In4NPAs2 (P3m1), +3% biaxial strain in the (10-10) plane by DFT-PBEsol (remark: without LO-TO splitting) -> highest phonon wavenumber at q = 0 (without LO–TO splitting) 470 cm⁻¹
PdTe2 (P-3m1) by rev-vdW-DF2 (remark: without LO-TO splitting) -> highest phonon wavenumber at q = 0 (without LO–TO splitting) 179 cm⁻¹
In2Ga5P7 (R3m) by MACE-MPA-0+D3(BJ) (machine-learned potential) (remark: without LO-TO splitting) -> highest phonon wavenumber at q = 0 (without LO–TO splitting) 374 cm⁻¹
MgYIr2Ga2 (#164), (0001) biaxial strain, ε = -2% by hybrid DFT (HSE06) (remark: without LO-TO splitting) -> highest phonon wavenumber at q = 0 (without LO–TO splitting) 337 cm⁻¹
Cu3Sc3SiSe8 (#81), (001) biaxial strain, ε = -3.6% by PET-OMAD-S (machine-learned potential) (remark: without LO-TO splitting) -> highest phonon wavenumber at q = 0 (without LO–TO splitting) 399 cm⁻¹
Ba2CaAl2As4 (#12) by DFT (r2SCAN) (remark: without LO-TO splitting) -> highest phonon wavenumber at q = 0 (without LO–TO splitting) 381 cm⁻¹
copper germanium telluride (#44), (010) biaxial strain, ε_∥ = +2%, ε_⊥ = 0 by DFT-PBEsol (remark: without LO-TO splitting) -> highest phonon wavenumber at q = 0 (without LO–TO splitting) 207 cm⁻¹
MnGaGe (#129), ε_[100] = -2.4%, uniaxial by hybrid DFT (HSE06) (remark: doubtful; without LO-TO splitting) -> highest phonon wavenumber at q = 0 (without LO–TO splitting) 247 cm⁻¹
WTi3N4 (P3m1) by PET-OMat-S (machine-learned potential) (remark: without LO-TO splitting) -> highest phonon wavenumber at q = 0 (without LO–TO splitting) 666 cm⁻¹
RaAu2Br6 (#71) by PET-MAD-S 1.6 (machine-learned potential) (remark: without LO-TO splitting) -> highest phonon wavenumber at q = 0 (without LO–TO splitting) 217 cm⁻¹
ordered MgS0.5Se0.5 (#156) by DFT (r2SCAN) (remark: without LO-TO splitting) -> highest phonon wavenumber at q = 0 (without LO–TO splitting) 336 cm⁻¹
ordered Hf0.5Ti0.5PdW (#44), ε_[010] = +0.75%, uniaxial by PET-OMat-S (machine-learned potential) (remark: without LO-TO splitting) -> highest phonon wavenumber at q = 0 (without LO–TO splitting) 278 cm⁻¹
In2GaP3 (#156), (0001) biaxial strain, ε = -1.5% by DFT-PBEsol (remark: without LO-TO splitting) -> highest phonon wavenumber at q = 0 (without LO–TO splitting) 362 cm⁻¹
copper zinc tin selenide (#121), (110) biaxial strain, ε = -1% by DFT-PBEsol (remark: without LO-TO splitting) -> highest phonon wavenumber at q = 0 (without LO–TO splitting) 226 cm⁻¹ [experimental value: unstrained Cu2ZnSnSe4 (I-4): highest zone-centre phonon 236 cm⁻¹ (powder, Raman)]
Fr2NaAlF6 (#225) by DFT-PBEsol (remark: without LO-TO splitting) -> highest phonon wavenumber at q = 0 (without LO–TO splitting) 518 cm⁻¹
Cs2CuAuO4 (#38) by DFT (r2SCAN) (remark: without LO-TO splitting) -> highest phonon wavenumber at q = 0 (without LO–TO splitting) 642 cm⁻¹
NbOsBi (F-43m) by DFT (r2SCAN) (remark: without LO-TO splitting) -> highest phonon wavenumber at q = 0 (without LO–TO splitting) 178 cm⁻¹
W4CuGa (#97) by MACE-MPA-0 (machine-learned potential) (remark: without LO-TO splitting) -> highest phonon wavenumber at q = 0 (without LO–TO splitting) 266 cm⁻¹
Cu4Zn3Al (I4/mmm) by DFT-PBEsol (remark: without LO-TO splitting) -> highest phonon wavenumber at q = 0 (without LO–TO splitting) 292 cm⁻¹
CdPbSSe (#187) by rVV10 (remark: without LO-TO splitting) -> highest phonon wavenumber at q = 0 (without LO–TO splitting) 225 cm⁻¹
gallium monoarsenide (#136) by Tersoff (force field) (remark: without LO-TO splitting) -> highest phonon wavenumber at q = 0 (without LO–TO splitting) 404 cm⁻¹ [experimental value: GaAs (F-43m): highest zone-centre phonon 269 cm⁻¹ (far-infrared ellipsometry)]
Sr2H2BrI (#99) by DFT (LDA) (remark: without LO-TO splitting) -> highest phonon wavenumber at q = 0 (without LO–TO splitting) 922 cm⁻¹
ordered Cd0.75Zn0.25Te (#160) by Stillinger-Weber (force field) (remark: without LO-TO splitting) -> highest phonon wavenumber at q = 0 (without LO–TO splitting) 261 cm⁻¹
K2SeI4 (#139), under +3.38% shear between [001] and [110] by DFT-PBEsol (remark: without LO-TO splitting) -> highest phonon wavenumber at q = 0 (without LO–TO splitting) 156 cm⁻¹
MnCu5 (#65) by DFT (r2SCAN) (remark: without LO-TO splitting) -> highest phonon wavenumber at q = 0 (without LO–TO splitting) 253 cm⁻¹
Y2C3N6 (#12), (001) biaxial strain, ε = -2.4% by DFT (r2SCAN) (remark: without LO-TO splitting) -> highest phonon wavenumber at q = 0 (without LO–TO splitting) 2123 cm⁻¹
CGe2Si5 (#156) by DFT (r2SCAN) (remark: without LO-TO splitting) -> highest phonon wavenumber at q = 0 (without LO–TO splitting) 636 cm⁻¹
calcium scandium oxide (#63) by PET-OMAD-S (machine-learned potential) (remark: without LO-TO splitting) -> highest phonon wavenumber at q = 0 (without LO–TO splitting) 666 cm⁻¹
WPdPt (#63), (100) biaxial strain, ε = +1.2% by EAM (force field) (remark: without LO-TO splitting) -> highest phonon wavenumber at q = 0 (without LO–TO splitting) 162 cm⁻¹
Sc2Mn2Ni3Ru (#69) by DFT (r2SCAN) (remark: without LO-TO splitting) -> highest phonon wavenumber at q = 0 (without LO–TO splitting) 298 cm⁻¹
hexagonal dilithium peroxide (#194), (11-20) biaxial strain, ε = -1% by DFT (r2SCAN) (remark: without LO-TO splitting) -> highest phonon wavenumber at q = 0 (without LO–TO splitting) 843 cm⁻¹ [experimental value: unstrained LiO (P63/mmc): highest zone-centre phonon 788 cm⁻¹ (powder, Raman)]
PdTe5 (#10), under +3.6% shear between [100] and [010] by hybrid DFT (HSE06) (remark: without LO-TO splitting) -> highest phonon wavenumber at q = 0 (without LO–TO splitting) 189 cm⁻¹